Calculated properties

Crystal  Symmetry  System  Theory  Volume [Å³/atom]  measured
LaTaP$_{2}$Cl$_{2}$  R$\bar{3}$m  4 GPa  DFT-PBE  21.9  -
CaCdPb  P$\bar{6}$2m  -  DFT (LDA)  25.8  -
WSb$_{2}$  Fdd2  -  MACE-MPA-0 (machine-learned potential)  23.5  -
Ga5AlAs6  P3m1  +0.8% uniaxial strain along [1-100]  PET-OMAD-S (machine-learned potential)  22.9  -
PdPtGeSi  Pm  -1.2% uniaxial strain along [001]  DFT-PBE  15.9  -
perovskite KTaO$_{3}$  -  +0.8% biaxial strain parallel to (111)  DFT-r2SCAN  12.9  unstrained KTaO3 (Pm-3m): volume 12.69 Å³/atom (298 K, diffraction)
PtNi2  P-3m1  -  DFT-PBE  12.8  -
ZrTiSiGe  Pmmm  -  DFT-PBEsol  16.5  -
In$_{3}$Ga$_{2}$AlN$_{6}$  P3m1  -  DFT-PBE  13.9  -
Fe$_{5}$CoNi$_{2}$B$_{8}$  Pm  -  MACE-MPA-0 (machine-learned potential)  7.8  -
Co$_{2}$PdNiGe$_{4}$  Pm  -  DFT-PBEsol  13.6  -
Sr$_{2}$SbNbO$_{6}$  Pmm2  -  rev-vdW-DF2  14.4  -
LuGaO3  P63/mmc  -2.4% uniaxial strain along [1-100]  DFT-PBEsol  11.6  -
LiCuSi2  Cmcm  -  DFT-PBE  15.4  -
WCrN  P4/nmm  -  DFT-PBE  10.8  -
Ni$_{3}$Al  Fm$\bar{3}$m  12 GPa  LAK  10.8  -
RbCuTiN2  P-4m2  +0.75% uniaxial strain along [001]  PET-OMAD-S (machine-learned potential)  16.4  -
Pd2Ni6GeSi7  Pm  -0.75% uniaxial strain along [010]  MACE-MPA-0 (machine-learned potential)  12.9  -
wurtzite GaSb  P63mc  -  revPBE  31.3  -
Sn3C2Ge  I-4m2  +2% uniaxial strain along [110]  DFT-PBEsol  19.6  -
SnSiO$_{4}$  I4$_{1}$/amd  -  MACE-MPA-0 (machine-learned potential)  11.0  -
Fe7Ni  C2/m  -0.8% uniaxial strain along [100]  DFT-PBE  11.6  -
GaInAsSb  R3m  -  SCAN  28.3  -
GeSiC$_{2}$  P$\bar{6}$m2  6 GPa  rev-vdW-DF2  13.1  -
Ta2NbN3  Cm  -1% biaxial strain in the (001) plane  DFT-PBE  10.8  -
Ga$_{2}$NP  P3m1  -1% biaxial strain parallel to (0001)  DFT-PBE  15.9  -
Co$_{3}$Ni$_{2}$Si$_{10}$  Immm  uniaxial [100] strain of +1.2%  PET-OMat-S (machine-learned potential)  13.0  -
MnCo4Ni3  P-4m2  +1.6% biaxial strain in the (100) plane  DFT-PBEsol  10.7  -
MgCdSSe  P3m1  -  WC  25.4  -
ZrHf$_{3}$Si$_{4}$  Pmm2  9 GPa  DFT-PBE  16.6  -
Ti$_{3}$VC$_{2}$N$_{2}$  R3m  -4.5% biaxial strain parallel to (0001)  PET-MAD-S 1.6 (machine-learned potential)  9.1  -
NaLaZr$_{2}$O$_{6}$  Imm2  -  MACE-MPA-0 (machine-learned potential)  13.9  -